Ca4SO3 (Pm-3m); PET-MAD-S 1.6 (machine-learned potential); average volume per atom: 16.5 Å^3/atom
cubic VTl₃Se₄ (I4̄3m); r2SCAN meta-GGA; average volume per atom: 29.9 Å^3/atom
NiSi3P4 (I-42m), +2% biaxial strain in the (001) plane; DFT (PBE); average volume per atom: 18.1 Å^3/atom; vs measured: unstrained NiSi3P4 (I-42m): volume 17.22 Å³/atom (diffraction)
rock-salt tantalum carbide, +1.6% (001) biaxial strain; PET-OMAD-S (machine-learned potential); average volume per atom: 11.2 Å^3/atom; vs measured: unstrained TaC (Fm-3m): volume 11.04 Å³/atom (diffraction)
orthorhombic Al₆TiTa (Cmmm); PET-OMAD-S (machine-learned potential); average volume per atom: 15.6 Å^3/atom
aluminum; vdW-DF; average volume per atom: 17.1 Å^3/atom; vs measured: volume 16.41 Å³/atom (diffraction)
cubic Pt₂Y (Fd3̄m); r2SCAN meta-GGA; average volume per atom: 18.6 Å^3/atom; vs measured: volume 18.22 Å³/atom (diffraction)
RuO2 (P42/mnm), +3% biaxial strain in the (001) plane; DFT (PBE); average volume per atom: 11.2 Å^3/atom; vs measured: unstrained RuO2 (P42/mnm): volume 10.46 Å³/atom (diffraction)
trigonal Mg₂CaSb₂ (P3̄m1), 1 GPa; PET-OMAD-S (machine-learned potential); average volume per atom: 27.0 Å^3/atom; vs measured: Mg2CaSb2 (P-3m1) at ambient pressure: volume 28.51 Å³/atom (diffraction)
chalcopyrite zinc tin phosphide; DFT (PBEsol); average volume per atom: 22.3 Å^3/atom
Janus SnSSe (P3m1), +2% (0001) biaxial strain; PBE+D3(BJ); average volume per atom: 24.4 Å^3/atom
tetragonal LiBGeO₄ (I4̄), 3 GPa; rev-vdW-DF2; average volume per atom: 9.9 Å^3/atom; vs measured: LiBGeO4 (I-4) at ambient pressure: volume 9.99 Å³/atom (diffraction)
B1 barium selenide; DFT (PBE); average volume per atom: 36.9 Å^3/atom; vs measured: volume 35.94 Å³/atom (diffraction)
tetragonal SnMg₄Si (P4/mmm); DFT-LDA; average volume per atom: 22.9 Å^3/atom
fluorite-type Ga₂Au, 10 GPa; MACE-MPA-0 (machine-learned potential); average volume per atom: 17.9 Å^3/atom; vs measured: Ga2Au (Fm-3m) at ambient pressure: volume 18.57 Å³/atom (diffraction)
hcp Re (P63/mmc); DFT (PBEsol); average volume per atom: 14.6 Å^3/atom; vs measured: volume 14.71 Å³/atom (diffraction)